Calculated properties

Q: What does DFT (PBE) give for CsTcH8 (Cc) (compare: mixture)?
A: The volume per atom (PBE) is 11.92 Å³ per atom and the PBE formation energy is -0.084 eV/atom.

Q: What does r2SCAN meta-GGA give for Sc2Pt3In (P-3m1)?
A: The heat of formation is -1.1 eV/atom.

Task: estimate the r2SCAN meta-GGA result for RbReF6 (R-3m).
Answer: net magnetization 0.2 Bohr magnetons per atom

Task: estimate the r2SCAN+U result for Cs3V7O16 (P-1).
Answer: density 3.44 g/cc and energy above the lowest-energy combination of other phases 32 meV per atom

Task: estimate the DFT (PBE) result for K4EuSi2Te6 (R3).
Answer: cell volume per atom 38 Å³ per atom

Task: estimate the r2SCAN+rVV10 result for monoclinic CrS.
Answer: heat of formation -0.9 eV/atom
In experiments on it, the formation enthalpy is -155.6 kJ/mol (monoclinic, 298 K).

Task: estimate the HSE06 hybrid DFT result for V3BrCl5 (Cm).
Answer: theoretical minimum direct energy gap 3.71 eV

Task: estimate the r2SCAN meta-GGA result for KBiCl2F6 (C2/m) (without spin polarization).
Answer: theoretical minimum direct energy gap 1.76 eV

Task: estimate the r2SCAN+U result for MgZnVO4 (P4122).
Answer: density 4.66 g/cc

Q: What does DFT (PBE) give for ScCo2B2 (I4/mmm)?
A: The density is 6.00 g/cc, the energy above the lowest-energy combination of other phases is -11 meV per atom, the cohesive energy is 5.95 eV/atom and the electronic DOS g(E_F) is 0.43 per eV per atom.

Q: What does r2SCAN meta-GGA give for Pb4MnTe5 (P-3m1)?
A: The net magnetization is 0.0 Bohr magnetons per atom.

Q: What does r2SCAN+U give for Er2Cr4O15 (P-3) (element: Li) (remark: 4f levels left out)?
A: The average binding energy E_b of Li in the voids of the host lattice is 3.11 eV/atom, the average Li intercalation voltage is 3.11 V, the ΔV/V_0 on Li insertion is 8.6 %, the energy above the convex hull of competing phases when fully loaded with lithium is 68 meV per atom and the average voltage V_ave on Li uptake is 3.11 V.

Task: estimate the r2SCAN+U result for CoFeVO5 (C2/c).
Answer: maximum altermagnetic spin splitting 0.37 eV and avg. altermagnetic splitting ΔE_avg 0.092 eV

Q: What does r2SCAN meta-GGA give for KNa2NbO4 (Pc)?
A: The cell volume per atom is 18 Å³ per atom.

Q: What does r2SCAN meta-GGA give for LaNiSb2 (P4/nmm)?
A: The heat of formation is -0.9 eV/atom.

Q: What does r2SCAN, harmonic give for double perovskite Ba2YSbO6 (Fm-3m) (element: Y)?
A: The lowest zone-center optical phonon frequency from r2SCAN (imaginary modes shown as negative) is 26 cm^-1, the ω_max(Γ) (r2SCAN, no LO-TO splitting) is 760 cm^-1, the min. cell-doubling phonon freq. (r2SCAN, imaginary as negative) is 80 cm^-1, the most negative vibrational frequency with the r2SCAN meta-GGA (0 if all frequencies are real) is 0 cm^-1, the maximum phonon frequency (r2SCAN) is 760 cm^-1 and the ⟨ω_ph⟩ (r2SCAN) is 296 cm^-1.

Q: What does DFT (PBE) give for CuScTiS4 (Imma)?
A: The net magnetization is 0.0 Bohr magnetons per atom.

Q: What does r2SCAN meta-GGA give for AgMn3CrSe5 (P3m1)?
A: The heat of formation is -0.7 eV/atom.

Q: What does r2SCAN meta-GGA give for Y4Bi2O9 (C2/m)?
A: The net magnetization is 0.0 Bohr magnetons per atom.

Task: estimate the r2SCAN meta-GGA result for YBO3 (R32).
Answer: net magnetization 0.0 Bohr magnetons per atom

Q: What does r2SCAN+rVV10 give for HgPt2I6 (C2/c)?
A: The cell volume per atom is 37 Å³ per atom.

Task: estimate the r2SCAN meta-GGA result for Mn2NiIr (P4/mmm).
Answer: maximum local magnetic moment 3.59 μB, μ_0M 0.00 T, magnitude of the spin polarization at the Fermi level 0.0 % and magnetic energy difference ΔE = E_other − E_FM (lowest-energy other order) -11 meV per magnetic atom

Task: estimate the r2SCAN+U+rVV10 result for CoIBr (Cc).
Answer: heat of formation -0.4 eV/atom

Task: estimate the r2SCAN+rVV10 result for CdV2O2Cl4 (P21/c).
Answer: theoretical bandgap energy 0.9 eV

Task: estimate the HSE06 hybrid DFT result for CsCd3AuTe4 (C222).
Answer: theoretical bandgap energy 2.3 eV

Task: estimate the DFT (PBE) result for LaZn2 (Fd-3m).
Answer: B_0 57 GPa

Q: What does HSE06 hybrid DFT give for Sr2PbO4 (Pbam)?
A: The theoretical bandgap energy is 2.6 eV.
Experiment gives it an optical gap of 1.75 eV (roughly, at room temperature, by diffuse reflectance, on a powder).

Q: What does r2SCANh give for Ca2YSbO6 (C2/m)?
A: The theoretical minimum direct energy gap is 5.62 eV and the density is 4.87 g/cc.

Q: What does r2SCAN meta-GGA give for La2Co17 (R-3m)?
A: The cell volume per atom is 13 Å³ per atom.

Q: What does r2SCAN+D4 give for Sb2OS2 (Pccn)?
A: The heat of formation is -0.7 eV/atom.

Q: What does r2SCAN+rVV10 give for CdPdCl6 (R-3)?
A: The modulus of elasticity in shear is 18 GPa and the Young's modulus is 47 GPa.

Task: estimate the r2SCAN meta-GGA result for MnFeCoB (F-43m).
Answer: net magnetization 0.0 Bohr magnetons per atom